Computed values

Formula & Symmetry & System & Theory & Remark & Result & measured \\
\hline
wurtzite InSb & - & (11$\bar{2}$0) surface, film 6.9 angstroms in thickness & HSE03 & - & valence band maximum below the vacuum level 5.2 eV & InSb (F-43m): ionisation energy = 4.77 eV (photothreshold) \\
NaAlGe & P4/nmm & (100) surface, 12.4 Å film & r2SCAN & - & mean distance to the closest neighbouring atom 2.731 Å; extent of the slab's atomic coordinates along the surface normal 10.40 Å; shortest interatomic distance 2.466 Å & - \\
ε-Ti$_{2}$N & - & (001) surface, film 7.5 angstroms in thickness & r2SCAN & - & surface energy 2.9 J/m2 & - \\
HfGeO4 & Cmmm & - & BLYP & - & average ε$_{∞}$ 4.609; orientationally averaged refractive index in the long-wavelength limit 2.147 & - \\
monoclinic AlIn$_{2}$P$_{2}$As & Cm & - & PBE & - & enthalpy of formation -0.3 eV atom⁻¹ & - \\
monoclinic In$_{6}$Se$_{5}$S & Cm & - & vdW-DF-cx & - & theoretical E$_{g}$^dir 0.452 eV & - \\
orthorhombic WMoN$_{2}$ & Imm2 & (100) surface, film 8.6 angstroms in thickness & r2SCAN & - & density of states within about 0.2 eV of the Fermi energy 0.516 states/eV per atom & - \\
orthorhombic TiO$_{2}$ & C222$_{1}$ & neutral oxygen vacancy (site 1 of 3), simulation box of 36 atoms & GFN1-xTB (tight binding) & - & theoretical gap between the highest occupied and lowest unoccupied levels 1.605 eV & - \\
Zr2CAl MAX phase & P63/mmc & (10-10) surface, 11.4 Å film & r2SCAN & - & vacuum work function 3.7 eV & - \\
orthorhombic CuSe$_{2}$ & Pnnm & (100) surface, film 10.1 angstroms in thickness & PBE & - & mean distance to the closest neighbouring atom 2.408 Å; extent of the slab's atomic coordinates along the surface normal 9.438 Å; shortest interatomic distance 2.365 Å & - \\
Ni3Cu & C2/m & - & PBE & - & net magnetization 0.4 μB/atom & - \\
orthorhombic Ta$_{2}$O$_{5}$ & Cmmm & tin substituting for tantalum, on 1 of 8 sublattice sites & PBEsol & - & theoretical largest energy gap near the Fermi level 2.268 eV; theoretical gap between the highest occupied and lowest unoccupied levels 0.000 eV & undoped Ta2O5 (phase not stated): band gap = 4.0 eV (approximate) \\
InAlN2 & P3m1 & - & PBEsol & - & length of lattice vector a 3.308 Å; unit-cell edge length c 5.455 Å; ρ 5.457 g/cm3; mean distance to the closest neighbouring atom 1.955 Å; Al–neighbour distance averaged over the 4 closest atoms 1.956 Å & - \\
orthorhombic Co$_{3}$IrGa$_{12}$ & Amm2 & - & LDA & doubtful: it includes the strain energy of another functional's geometry & enthalpy of formation -0.3 eV atom⁻¹ & - \\
orthorhombic Cs$_{2}$Au$_{2}$I$_{3}$Cl$_{3}$ & Fmm2 & - & MACE-MPA-0+D3(BJ) (machine-learned potential) & - & enthalpy of formation -1.1 eV atom⁻¹ & - \\
orthorhombic W$_{2}$GeSi$_{3}$ & Cmmm & vanadium substituting for tungsten (next to 10 Si), on 1 of 8 sublattice sites & PBEsol & - & density of states within about 0.4 eV of the Fermi energy 0.207 states/eV per atom & - \\
rhombohedral HfTiC$_{2}$ & R$\bar{3}$m & (10$\bar{1}$0) surface, film 4.6 angstroms in thickness & r2SCAN & - & vacuum work function 3.7 eV & - \\
rhombohedral BaHgO$_{2}$ & R$\bar{3}$m & (11$\bar{2}$0) surface, film 6.3 angstroms in thickness & SevenNet-l3i5 (machine-learned potential) & - & surface energy 0.4 J/m2 & - \\
TaNbC2 & P-6m2 & (11-20) surface, 9.2 Å film & PBE & - & vacuum work function 4.1 eV & - \\
rhombohedral PtAg$_{3}$Cu$_{4}$ & R3m & (11$\bar{2}$0) surface, film 5.4 angstroms in thickness & PBEsol & - & density of states within about 0.2 eV of the Fermi energy 0.389 states/eV per atom & - \\
monoclinic BaSrHfTiO$_{6}$ & Cm & - & PW91 & - & effective mass of electrons 0.67 mₑ & - \\
hexagonal CdTe & - & - & PBE0@PBE & - & theoretical energy gap 2.1 eV & CdTe (wurtzite, P63mc): band gap = 1.53 eV (nanostructure, micro-photoluminescence) \\
monoclinic GeSi$_{2}$N$_{4}$ & Pm & neutral nitrogen vacancy (site 1 of 8), simulation box of 28 atoms & PBEsol+D3 & doubtful & net spin magnetic moment per cell 0.459 Bohr magnetons; max. atomic spin moment m$_{s}$ 0.117 Bohr magnetons & - \\
monoclinic Sn$_{5}$GeN$_{8}$ & Pm & - & SevenNet-l3i5 (machine-learned potential) & - & Voigt–Reuss–Hill shear modulus 34.80 GPa; Young's modulus (Voigt–Reuss–Hill average) 90.44 GPa; Γ-point frequency of the computational cell's topmost phonon branch 751.1 cm^-1 & - \\
orthorhombic Cu$_{2}$WS$_{2}$Se$_{2}$ & Cmm2 & - & PET-MAD-S 1.6+D3(BJ) (machine-learned potential) & - & min. optical phonon freq. at Γ (imag. as negative) 81.74 cm^-1 & - \\
monoclinic Y$_{2}$TaNbO$_{8}$ & C2 & neutral niobium self-interstitial, simulation box of 24 atoms & PBE & - & net spin magnetic moment per cell 1 Bohr magnetons; max. atomic spin moment m$_{s}$ 0.319 Bohr magnetons & - \\
monoclinic Zr$_{2}$Ti$_{2}$GaAl$_{3}$ & P2/m & - & MACE-MPA-0 (machine-learned potential) & - & Voigt–Reuss–Hill shear modulus 61.27 GPa; Young's modulus (Voigt–Reuss–Hill average) 155.5 GPa; Γ-point frequency of the computational cell's topmost phonon branch 301.2 cm^-1; mixing energy relative to Ti$_{4}$GaAl$_{3}$ and Zr$_{4}$GaAl$_{3}$ in the Pmmm structure 42.45 meV/atom & - \\
PdPtTe2 & R3m & As substituting for Te (next to 3 Pt), 25% As & r2SCAN & - & density of states within about 0.4 eV of the Fermi energy 0.481 states/eV per atom & - \\
CdZnNF & P3m1 & (11-20) surface, 6.8 Å film & PBEsol & - & valence band maximum below the vacuum level 4.9 eV & - \\
hexagonal LiAuSn & P6$_{3}$/mmc & (10$\bar{1}$0) surface, film 16.4 angstroms in thickness & PBE & - & density of states within about 0.2 eV of the Fermi energy 0.308 states/eV per atom & - \\
Ruddlesden-Popper Ba2PbO4 & I4/mmm & (001) surface, 20.1 Å film & revPBE+D3(BJ) & - & valence band maximum below the vacuum level 3.8 eV & - \\
cubic HfTi$_{3}$N$_{4}$ & Pm$\bar{3}$m & - & LDA & - & density of states within about 0.4 eV of the Fermi energy 0.406 states/eV per atom & - \\